[BEEF-vdW] ilmenite-type zinc tin trioxide, point defect Re_Zn, 1 in every 8 substituted (remark: doubtful: it includes the strain energy of another functional's geometry): substitution energy = 3.09 eV
[r2SCAN+rVV10] NiSn (#191): volume = 16.8 Å³/atom [observed: NiSn (P63/mmc): volume 18.18 Å³/atom (diffraction)]
[HSE06 hybrid DFT] PdZn₃ (#139): density of states within about 0.2 eV of the Fermi level = 0.178 states/eV per atom, mean Fermi velocity = 12.83 10⁵ m/s
[SCAN+rVV10] BaLu2O4 (Fd-3m): calculated widest gap near the Fermi level = 3.202 eV, calculated gap between filled and empty levels = 3.202 eV